Computed values

HSE03 predicts that trigonal Mg<sub>2</sub>HgS<sub>2</sub>Se (P3m1) (using the Cd<sub>2</sub>HgS<sub>2</sub>Se cell parameters) has a theoretical direct band gap of 1.272 eV.

PBE predicts that MnO2 (I4/m) (spins alternating (001) planes) has a total magnetic moment per atom of 0.00 μB/atom.

PET-MAD-S 1.6 (machine-learned potential) predicts that ferroelectric LiTaO3 (R3c) (-2% uniaxial strain along [11-20]) has a cell volume per atom of 10.3 Å³ per atom. In experiments on unstrained LiTaO3 (R3c), the volume is 10.56 Å³/atom (diffraction).

r2SCAN+rVV10 predicts that tetragonal tantalum vanadium nitride TaVN<sub>2</sub> (P4/mmm) (under 10 GPa) has a density of states within about 0.2 eV of the Fermi energy of 0.672 states/eV per atom and a mean Fermi speed of 5.024 10⁵ m/s.

MACE-MPA-0 (machine-learned potential) predicts that orthorhombic tin zinc oxide Sn<sub>3</sub>ZnO<sub>4</sub> (Cmmm) (remark: without LO-TO splitting) has a maximum zone-center phonon frequency (no LO-TO splitting) of 355 cm^-1.

HSEsol gives Sr2ScNbO6 (Amm2) a theoretical direct band gap of 2.946 eV.

LDA predicts that rhombohedral tantalum tungsten nitride TaW<sub>2</sub>N<sub>3</sub> (R32) (under biaxial strain of +1% in the (0001) plane) has a theoretical electronic band gap of 0.00 eV.

PBE gives cubic intermetallic Co<sub>3</sub>NiFe<sub>4</sub> (Im-3m) (-1.5% [001] uniaxial strain) a total magnetic moment per atom of 2.12 μB/atom.

PBE+D3(BJ) gives triclinic In<sub>5</sub>NP<sub>3</sub>As (P1) (P1 atomic arrangement) a cell volume per atom of 24.0 Å³ per atom.

optB88-vdW gives orthorhombic ordered Sn<sub>0.25</sub>Si<sub>0.25</sub>Ge<sub>0.5</sub> (Fmm2) (ε<sub>biax</sub> = +3% in the (001) plane, all other strains zero) a density of states within about 0.2 eV of the Fermi energy of 0.085 states/eV per atom, an energy relative to the unstrained structure of 16.74 meV/atom and a mean in-plane stress σ<sub>∥</sub> (positive = tensile) of 2.939 GPa.

LDA predicts that Sc3In2GaN6 (C2/m) has a cell volume per atom of 11.2 Å³ per atom.

CHGNet 0.3.0 (machine-learned potential) predicts that monoclinic intermetallic Fe<sub>3</sub>Ni<sub>2</sub> (C2/m) has a cell volume per atom of 11.4 Å³ per atom.